Simulation summary

According to r2SCAN+SOC, VZr₂S₂Se₄ (P3m1) has a near-Fermi-level density of states (DOS, window half-width ≈ 0.2 eV) of 0.255 states/eV per atom, a maximum local spin moment of 1.468 Bohr magnetons and a maximum absolute m_orb over all atomic sites of 0.040 Bohr magnetons. At the GGA-PBEsol level, MoY₃O₆ (R3̄) (+3% (101̄0) biaxial strain) (remark: doubtful: a missing or small moment may come from starting with too little spin, or none) shows a mean atomic volume of 13.3 A^3/atom. According to HSE, Bi₂O₂Se (I4/mmm) (applied [001]–[100] shear of +0.75%) has a conduction-band effective mass of 0.19 m₀. As measured, unstrained Bi2O2Se (tetragonal anti-ThCr2Si2 type, I4/mmm) has an electron mass of 0.17 m_e (single crystal, in the basal plane, Shubnikov-de Haas). According to r²SCAN, Ta2MoAl7Co (Cm) has an enthalpy of formation of -0.25 eV atom⁻¹. According to PBEsol+DMFT, Sn₂FeBa₃O₉ (P3̄m1) has a maximum PM-phase persistent d-shell moment of 3.853 Bohr magnetons and a maximum short-time (τ = 0) d-shell moment of 4.001 Bohr magnetons. According to GGA-PBEsol, wurtzite BeO (-3.6% [11̄00] uniaxial strain) has a conduction-band effective mass of 0.60 m₀. At the PET-OMAD-S (machine-learned potential) level, WMoSrS₆ (C2/c) shows an arithmetic mean of the Voigt and Reuss shear moduli of 17.29 GPa, an aggregate Young's modulus Y (VRH) of 46.75 GPa, a highest Γ-point phonon frequency of the simulation cell of 433.0 cm-1, a configurational energy (C2 ordering taken as zero) of 0.124 meV atom⁻¹, a Poisson's ratio ν_H in the Hill approximation of 0.352 and a polycrystalline longitudinal elastic wave velocity v_l of 4.100 km s⁻¹. According to PET-MAD-S 1.6 (machine-learned potential), In₃Al₉N₂ (P3̄m1) (remark: without LO-TO splitting) has an ω_max(Γ) of 785 cm-1. According to GGA-PBEsol, FeCsI₃ (P6₃/mmc) (alternating spin-up and spin-down (0001) planes) has a maximum local spin moment of 3.331 Bohr magnetons and an energy relative to the ferromagnetically initialized state of 65.20 meV per Fe atom. According to MACE-MPA-0 (machine-learned potential), Ni₂Co₇ (P3̄1m) has an enthalpy of formation of 0.01 eV atom⁻¹. According to RPA@r2SCAN, AgCaAs (P6̄m2) (remark: doubtful: it includes the strain energy of another functional's geometry) has an enthalpy of formation of -0.70 eV atom⁻¹. According to B3PW91, ZnCdTaN3 (Cm) has an onset energy of strong light absorption (abs. coeff. 10/μm) of 4.274 eV, a power reflection coefficient at 589 nm of 18.06 %, a refractive index n (λ = 589 nm) of 2.478, an imaginary refractive index (589 nm) of 0.000, a refractive index n (λ = 193 nm) of 2.693 and an imaginary refractive index (193 nm) of 1.375. According to TASK, LaSH (P6̄m2) (at 9 gigapascals) has a theoretical bandgap of 3.03 eV. According to r²SCAN, La₂SeH₄ (R3̄m) has a mean atomic volume of 15.4 A^3/atom. At the r²SCAN level, ZnPb4S5 (R-3m) shows a mean atomic volume of 24.3 A^3/atom. At the r²SCAN level, NbSi7C3Ge5 (R3m) shows an enthalpy of formation of 0.31 eV atom⁻¹. According to TASK, YbFCl (P4/nmm) (at 12 gigapascals) (remark: 4f levels left out) has a directional harmonic mean hole mass ⟨1/m_h*⟩⁻¹ of 1.116 m₀ and a median optical transition energy E_med of 13.16 eV. At the r2SCAN+rVV10 level, VHfSeTe₃ (Pm) shows a magnetic moment per atom of 0.24 Bohr magnetons per atom. At the vdW-DF level, AsCl3 (R-3) (at 3 GPa) shows a theoretical bandgap of 3.02 eV. At the GGA-PBEsol level, Ca2CdTe3 (Immm) (on the lattice of Ca2MgTe3) shows a theoretical minimum direct band gap of 1.236 eV. According to SevenNet-l3i5 (machine-learned potential), ReV2S2Se4 (P3m1) (remark: doubtful: it includes the strain energy of another functional's geometry) has an enthalpy of formation of -0.58 eV atom⁻¹. According to HSE, SrPb5Te6 (C2/m) (+3% biaxial strain in the (001) plane) has a d_max from Sr to its first coordination shell of 3.351 Å and a strain along the (001) plane normal of -3.160 %. At the r²SCAN level, PbZnCu₂S₂Se₂ (P1) shows an enthalpy of formation of -0.45 eV atom⁻¹. At the EAM (force field) level, Fe₅PtPd₂ (Cmmm) shows a lowest optical phonon frequency at Γ (imaginary shown as negative) of 54.54 cm-1.